According to G0W0 from r²SCAN, plus r²SCAN's shift by spin-orbit coupling, cubic strontium fluoride [#225] (at the r²SCAN equilibrium geometry) has a calculated band gap of 11.08 eV.
According to r²SCANh, B1 lanthanum phosphide has a calculated band gap of 0.40 eV.
Measurements on Sr2CaWO6 (P21/c) find a band gap of 3.51 eV (double perovskite, powder, optical gap quoted from earlier work). At the r²SCANh level, Sr2CaWO6 [P21/c] shows a calculated band gap of 4.46 eV.
In experiments on Dy2O3 (Ia-3), the band gap is 5.0 eV. According to vdW-DF2, Dy2O3 [Ia-3] (remark: 4f levels left out) has a calculated band gap of 3.68 eV.